Computed values

With MEAM (force field), we obtain for L12 Fe3Pt [Pm-3m, no. 221] (3 GPa) (remark: without LO-TO splitting) a highest Γ-point phonon frequency of 239 cm-1.
Calculations on Co5Ni [P2/m, no. 10] (+1.5% equibiaxial strain in (001)) with r2SCAN+rVV10 yield a calculated band-gap energy of 0.00 eV.
With DFT-PBE, we obtain for Ni6MnO8 [R-3m, no. 166] (+0.5% equibiaxial strain in (0001)) a maximum atom-resolved spin moment of 2.760 μB and a mean in-plane stress σ_∥ (positive = tensile) of 1.245 GPa.
With PET-OMAD-S (machine-learned potential), we obtain for yttrium monoaluminate [Imma, no. 74] (-0.75% [100] uniaxial strain) an elastic strain energy of 0.586 meV/atom and a stress along the uniaxial loading direction (positive for tension) of -2.496 GPa.
With PET-OMat-S (machine-learned potential), we obtain for Fe2Co3 [I4/mmm, no. 139] a cell volume per atom of 11.4 Å³ per atom.
Calculations on simple cubic germanium [Pm-3m, no. 221] with DFT-r2SCAN yield a cell volume per atom of 19.2 Å³ per atom. Experimentally, Ge (Fd-3m) has a volume of 22.63 Å³/atom (diffraction).
With PBE+U, we obtain for AgMnVF6 [C2, no. 5] a cell parameter a of 16.16 Å, a cell length b of 9.355 Å, a c of 5.298 Å and a ∠(a, c) of the conventional cell of 90.10 °.
With DFT (LDA), we obtain for PbGe3Se4 [Pm, no. 6] (+3% equibiaxial strain in (001)) (remark: doubtful) a conduction-band effective mass of 0.30 mₑ.
Calculations on LaPd2In [P63/mmc, no. 194] (8 GPa) with DFT-PBEsol (remark: doubtful: the average over energy may be far from the value at the Fermi level itself, and can even change the other way) yield a density of states within about 0.2 eV of the Fermi energy of 0.501 states/eV per atom.
With PBE+D3(BJ), we obtain for InGaAl2O6 [R3] (-1.2% biaxial strain in the (0001) plane) a conduction-band effective mass of 0.31 mₑ.
With PET-MAD-S 1.6 (machine-learned potential), we obtain for Pd2Na [P63/mmc, no. 194] (+1.2% equibiaxial strain in (0001)) an elastic strain energy of 2.549 meV/atom and a mean in-plane stress σ_∥ (positive = tensile) of 1.855 GPa.
With DFT-PBEsol, we obtain for ordered Hf0.25Ti0.75O2 [Cmmm, no. 65] (+3% equibiaxial strain in (100)) a conduction-band effective mass of 1.06 mₑ.
Calculations on rock-salt vanadium(III) nitride [Fm-3m, no. 225] with PET-MAD-S 1.6 (machine-learned potential) yield a ΔH_f of -1.18 eV per atom. In the lab, it shows a formation enthalpy of -217 kJ/mol (298 K).
Calculations on ordered Ga0.5In0.5BN2 [P2/m, no. 10] with DFT-r2SCAN yield a calculated band-gap energy of 1.98 eV.
With optB86b-vdW, we obtain for HfNiSi [F-43m, no. 216] (remark: without LO-TO splitting) a highest Γ-point phonon frequency of 305 cm-1.
With DFT (LDA), we obtain for a sheet of Al4TeSe2S (+1.5% biaxial strain in its plane) (remark: doubtful) a valence band maximum below the vacuum level of 5.91 eV.
With DFT-PBEsol, we obtain for Al2NP [R3m, no. 160] (-1% equibiaxial strain in (11-20)) a cell volume per atom of 14.8 Å³ per atom.
With DFT-PBEsol, we obtain for Rb2TlScBr6 [Fm-3m, no. 225] (8 GPa) a calculated band-gap energy of 1.69 eV.
Calculations on CoPtPdAg [Pmmm, no. 47] with DFT-PBEsol yield a density of states within about 0.2 eV of the Fermi energy of 1.403 states/eV per atom, an average Fermi velocity of 2.506 10⁵ m/s, a near-E_F spin polarization of -73.04 % and a maximum atom-resolved spin moment of 2.062 μB.
With rVV10, we obtain for ScBN2 [P-6m2] a density of states within about 0.2 eV of the Fermi energy of 0.431 states/eV per atom.
With DFT-PBEsol, we obtain for CoNiAl5 [Cm, no. 8] a cell parameter a of 8.712 Å, a cell length b of 2.776 Å, a c of 7.888 Å, a ρ of 4.399 g/cm^3, an average nearest-neighbor distance of 2.497 Å and a ∠(a, c) of the conventional cell of 92.35 °.
Calculations on ordered CdS0.5Te0.5 [P3m1, no. 156] (-0.5% [11-20] uniaxial strain) with DFT-HSE06 yield a calculated band-gap energy of 0.82 eV.
With DFT-r2SCAN, we obtain for Cu2MnNiF7 [Imma, no. 74] a maximum atom-resolved spin moment of 4.380 μB.
With DFT-PBE, we obtain for Ti2NBr [Pmm2, no. 25] (-0.75% equibiaxial strain in (001)) a cell volume per atom of 14.1 Å³ per atom.